Crystal	Symmetry	System	Functional	Remark	Volume [Å³/atom]	experiment
orthorhombic CaSrSn2Se6	Imm2	-	PBEsol	-	27	-
rhombohedral BiSb	R3m	+1.5% uniaxial strain along [0001]	MACE-MPA-0 (machine-learned potential)	doubtful: it relaxed to a cell whose proportions differ from the given one's by over 8%	35	-
low quartz (SiO2)	-	-2% uniaxial strain along [0001]	Vashishta (force field)	-	12	unstrained SiO2 (P3221): volume = 13.03 Å³/atom (diffraction)
trigonal Zn2SeTe	P3m1	+3% biaxial strain in the (0001) plane	PBE+U	-	27	-